When CsO₄Br in I4₁/amd is calculated with SevenNet-0+D3(BJ) (machine-learned potential), the atomic volume is 20.7 Å³/atom. Measurements on it find a volume of 20.42 Å³/atom (diffraction). We ran DFT (PBEsol) on Mg₃Cu₆AlGa₂ in C2/m and found that its B_0 is 99 GPa.